DFT results

Zn2NbTi9 (P4/mmm), Hf substitutional on Ti (site 2 of 4), 1 of 18 replaced; HSE (remark: doubtful: it includes the strain energy of another functional's geometry); ΔE_sub: 0.3 eV
RhCo3Mg4Si2 (Amm2); HSE (remark: doubtful: it includes the strain energy of another functional's geometry); energy of mixing ΔE_mix (reference states: Mg2Co2Si and Mg2Rh2Si, both in space group P4/mbm): 6.888 meV per atom
Ga4Co8Nb3Ta (Pm-3m); BEEF-vdW (remark: doubtful: it includes the strain energy of another functional's geometry); energy of mixing ΔE_mix (reference states: TaCo2Ga and NbCo2Ga, both in space group Fm-3m): -0.548 meV per atom
ZrSe2Br2 (C2/m), Nb substitutional on Zr, 1 of 10 replaced; HSE06+D3; computed widest DOS gap near the Fermi level EF: 1.745 eV; computed gap between the highest occupied and lowest unoccupied levels: 1.745 eV; total spin moment ms of the cell: 1 μB; largest local magnetic moment (spin contribution): 0.692 μB
AgLa2As2S (C2/m); GGA-PBEsol; formation enthalpy: -1.3 eV/atom
BaAg4Zn4 (I4/m), (101) surface, 8.1 Å film; r2SCAN+SOC; electron work function: 3.5 eV
Li14P2N6O3 (P-3); r²SCAN; lattice constant a: 5.622 angstrom; cell length c: 7.948 angstrom; vs lab value: a = 5.688, c = 8.085 Å (powder X-ray diffraction)
CoFeTa4 (I422), neutral H at an interstitial site, 24-atom host supercell, chemical potentials taken from the elemental phases; GGA-PBEsol; E_form: -0.3 eV
Zn3Cu2Sc2 (C2/m), Al substitutional on Zn (12-fold site), 1 of 12 replaced; GGA-PBEsol; ΔE_sub: -0.2 eV
NaCl-type SnTe; BEEF-vdW; bulk modulus B: 37 GPa; vs lab value: bulk modulus = 42 GPa (rock-salt)
ThCs2I6 (P-3m1); GGA-PBEsol; bulk modulus B: 10 GPa
ZnIrY (P31m), Cd substitutional on Zn, 1 of 9 replaced; GGA-PBEsol; DOS within ~0.4 eV of EF: 0.466 states/eV per atom
Pt4Co5Fe (Amm2); PET-OMat-S (machine-learned potential); formation enthalpy: 0.0 eV/atom
AgWSr2O6 (C2/m), La substitutional on Sr, 1 of 6 replaced; GGA-PBEsol; DOS within ~0.4 eV of EF: 0.213 states/eV per atom
SnSrO3 (Imma), Si substitutional on O (3-fold site), 1 of 18 replaced; HSE; average distance from the dopant site to its 2 nearest neighbors: 2.127 angstrom; relative change in volume per atom: 7.245 %
Bi2O2Se (I4/mmm), Te substituting for Se, 20% Te; HSE; lattice constant a: 3.898 angstrom; cell length c: 12.35 angstrom; average distance from the dopant site to its 20 nearest neighbors: 3.580 angstrom; relative change in volume per atom: 1.992 %
zinc blende MgSe (F-43m), Bi substitutional on Se, 1 of 27 replaced; r²SCAN; computed widest DOS gap near the Fermi level EF: 1.845 eV; computed gap between the highest occupied and lowest unoccupied levels: 0.000 eV; vs lab value: undoped MgSe (zinc blende, F-43m): band gap = 4.05 eV (300 K)
Zn7BeTe8 (Amm2), In substitutional on Zn (site 1 of 4), 1 of 14 replaced; r²SCAN; lattice constant a: 8.624 angstrom; b: 8.651 angstrom; cell length c: 12.22 angstrom; average distance from the dopant site to its 4 nearest neighbors: 2.898 angstrom; relative change in volume per atom: 2.563 %
Zn3HgS3Se (R3m); GGA-PBEsol; computed widest DOS gap near the Fermi level EF: 0.545 eV; computed gap between the highest occupied and lowest unoccupied levels: 0.545 eV
Al7P4As3 (R3); GGA-PBEsol; mh* (harmonic average over directions): 0.302 m0; modulus of rigidity (Hill average): 42.96 GPa; modulus of elasticity (Hill average): 109.4 GPa; c11: 146.1 GPa; c12: 52.12 GPa; c13: 43.12 GPa
MoRhCo2 (P3m1); LDA; DOS within ~0.2 eV of EF: 1.192 states/eV per atom; mean Fermi speed: 2.967 10⁵ m/s; spin polarisation of the electronic states near the Fermi level: -18.52 %; largest local magnetic moment (spin contribution): 1.606 μB
Zn2ScLa(110) surface (P4/mmm), d_slab = 4.9 Å; PET-OMAD-S (machine-learned potential); surface energy: 1.0 J m⁻²
Au4Mn3 (I4/mmm); GGA-PBEsol (remark: not the ground state); c13: 127.4 GPa; c33: 212.0 GPa; c44: 78.77 GPa; largest local magnetic moment (spin contribution): 3.853 μB; Poisson's ratio (Voigt–Reuss–Hill average): 0.374
Ca3PdNi (P21/m), (010) surface, 6.2 Å film; GGA-PBEsol; DOS within ~0.2 eV of EF: 0.442 states/eV per atom
Cu2CaS2(11-20) surface (P-3m1), d_slab = 11.5 Å; HSE; mean NN distance: 2.421 angstrom; distance between the top and bottom atomic planes of the slab: 9.937 angstrom; minimum atomic pair distance r_min: 2.258 angstrom
Ga3Mn2(110) surface (P4/m), d_slab = 8.5 Å; HISS; net spin moment: 1.6 μ_B/atom
PtNi5 (P-3m1), (10-10) surface, 8.9 Å film; PET-OMat-S (machine-learned potential); surface energy: 2.0 J m⁻²
Co3RhSb12 (R-3), Pb substitutional on Sb (next to 1 Co, 1 Rh and 2 Sb), 1 of 24 replaced; rVV10; computed gap between the highest occupied and lowest unoccupied levels: 0.000 eV
La2UO6(11-20) surface (P-3m1), d_slab = 7.8 Å; HSE; surface energy: 0.9 J m⁻²
In2Pd4Ti3(10-10) surface (P-3m1), d_slab = 11.5 Å; GGA-PBEsol; electron work function: 4.2 eV
Cs3HSe2O8 phase III, P substitutional on O (site 2 of 3), with 12.5% phosphorus; HSE (remark: doubtful: two programs disagree under PBEsol); largest local magnetic moment (spin contribution): 0.137 μB
GaRu6Ge (P-6m2); rev-vdW-DF2; volume: 14 A^3/atom